DFT results

Within r2SCAN+rVV10, scheelite-type LaAsO$_{4}$ (0 0 1) is found to have an electron affinity at the semilocal level of 2.50 eV and a semilocal ionization energy of 7.46 eV. ScGa$_{3}$S$_{6}$ [R$\bar{3}$] was studied in r²SCAN, where its B$_{0}$ equals 72 GPa. Within r²SCAN, In$_{6}$TeO$_{12}$ (0001) [R$\bar{3}$] is found to have an ionization potential (IP) of 7.16 eV. The (0 1 0) facet of CaGaO(BO$_{3}$) [Ccc2] was studied in r²SCAN, where its adsorption energy for NH$_{3}$ bound to a cationic metal or metalloid centre equals -0.74 eV. Within r²SCAN, ErNiSn (2 1 0) [Pnma] (nonmagnetic calculation) is found to have a surface energy per unit area of 1.33 J/m². Hf$_{2}$Zr$_{2}$O [P$\bar{3}$m1] was studied in RPA on RPBE's orbitals, for r2SCAN+rVV10's lowest face, where its surface energy in the random phase approximation equals 1.01 J/m². SrAlTaO$_{5}$ (1 0 0) [C2/c] was studied in r²SCAN, where its ionization potential (IP) equals 5.86 eV. Within HSE, antifluorite Rb$_{2}$Se [Fm$\bar{3}$m] is found to have an enthalpy of formation of -1.16 eV/atom. BeAl$_{2}$SiN$_{4}$ (0 1 0) [Pc] was studied in DD-RSH-CAM, as a correction to r2SCAN+rVV10, where its depth of the valence band maximum below the vacuum level from DD-RSH-CAM equals 7.32 eV and its electron affinity χ calculated with DD-RSH-CAM equals -0.15 eV. Ti2Ir6B [Fm-3m] was studied in r²SCAN, where its B$_{0}$ equals 309 GPa. Ti$_{5}$Ir [C2/m] was studied in r²SCAN, where its B$_{0}$ equals 146 GPa. Cs2UF7 [P21/c] was studied in HSE, where its calculated lowest direct bandgap equals 3.33 eV and its calculated band-gap energy (incl. SOC) equals 3.03 eV. Mg4TeSe2S [P-4m2] was studied in HSE, where its net magnetic moment μ equals 0.00 μ_B/atom. Ga$_{36}$SbN$_{35}$ [P3m1] was studied in r2SCANh, where its calculated VBM–CBM gap equals 1.80 eV. chalcopyrite CuGaTe$_{2}$ (1 1 0) (against: TiO2) was studied in HSE06, as a correction to r2SCAN+rVV10, where its HSE06 ionisation potential (IP) equals 5.14 eV and its E$_{vac}$ − E$_{C}$ (HSE06) equals 3.75 eV. Within r²SCAN, Zr$_{2}$CoAl$_{3}$ (11$\bar{2}$3) [R$\bar{3}$m] is found to have a surface energy per unit area of 1.91 J/m². Within r2SCANh, YBi$_{17}$In$_{6}$O$_{36}$ [P1] is found to have a calculated VBM–CBM gap of 3.33 eV. MgCu2SiTe4 [I-42m] was studied in r2SCAN+rVV10, where its donor level depth E$_{C}$ − E$_{D}$ (hydrogenic model) equals 43.5 meV, its a$_{B}$* of a hydrogen-like donor equals 15.4 Å and its effective static dielectric constant seen by a point charge equals 10.7. Within SCAN, Mg$_{2}$ZnTe$_{3}$ [Cc] is found to have a ρ of 4.33 g/cm³. matlockite-type CaBrF was studied in r²SCAN, where its V/N equals 20.7 Å³/atom. Within the study of a defect (r2SCAN, against HSE06's band edges), interstitial Zn in Ba2Bi2O5 [P21/c] is found to have a mid-gap defect formation energy in the most favourable chemical-potential limit of 1.21 eV and an interstitial E$_{f}$ at E$_{F}$ = E$_{g}$/2 (elemental chemical potential) of 0.36 eV. BiInSe$_{3}$ [Pnma] was studied in G0W0 with spin-orbit coupling, where its calculated VBM–CBM gap equals 1.37 eV. Experiment gives BiInSe3 (alloy, R-3m) a band gap of 0.85 eV (film, optical). Within r²SCAN, La$_{3}$Mn$_{2}$Sb$_{3}$O$_{14}$ (10$\bar{1}$1) [R$\bar{3}$m] (remark: may be polar) is found to have a surface energy per unit area of 0.96 J/m². Within HSE, PbMgI$_{4}$ [P2/m] is found to have a calculated lowest direct bandgap of 3.72 eV. TaFeSi [Pnma] was studied in r²SCAN, where its ρ equals 10.75 g/cm³, its decomposition energy (negative if stable) equals -63 meV/atom, its cohesive energy equals 6.29 eV/atom and its electronic density of states at the Fermi level N(E$_{F}$) equals 0.57 per eV per atom. Within r²SCAN, Hf$_{2}$NiGa$_{3}$ [Cm] is found to have a net magnetic moment μ of 0.00 μ_B/atom. Sr6SnO8 [Fm-3m] was studied in r2SCANh, where its net magnetic moment μ equals 0.00 μ_B/atom. W$_{4}$Cr$_{5}$ [I4/mmm] was studied in r²SCAN, where its ρ equals 13.02 g/cm³, its decomposition energy (negative if stable) equals 160 meV/atom, its cohesive energy equals 5.32 eV/atom and its electronic density of states at the Fermi level N(E$_{F}$) equals 0.27 per eV per atom. Within r²SCAN, Sr$_{2}$NiMoO$_{6}$ (0 0 1) [I4/m] (on: cation) (remark: with the H2O split) is found to have an adsorption energy for H$_{2}$O bound to a cationic metal or metalloid centre of -2.06 eV and a ΔΔE_ads(H$_{2}$O − NH$_{3}$) at a metal/metalloid ion site of -0.91 eV. Al2SbAs [I-42d] was studied in r2SCAN+rVV10, where its vertical energy gap from the conduction band edge to the next band up equals 0.53 eV, its minimum splitting between the top two valence bands near the VBM equals 0.00 eV, its lowest hole effective mass in any crystal direction equals 0.46 m_e, its largest principal effective mass of holes equals 0.50 m_e, its depth of the highest opposite-spin valence state below the valence band maximum equals 0.00 eV and its energy separation between the highest and second-highest valence bands at the VBM k-point equals 0.06 eV. Within RPBE, FeCo$_{3}$B$_{4}$ (0 1 2) [Pm] (remark: on the FeCoB2 side of (012), nearest to Fe) is found to have a RPBE activation energy for H$_{2}$ dissociation from the gas phase of 0.05 eV. Within r²SCAN, Ho$_{2}$Nb$_{3}$Si$_{4}$ (1 2 0) [Pnma] is found to have a WF of 3.85 eV.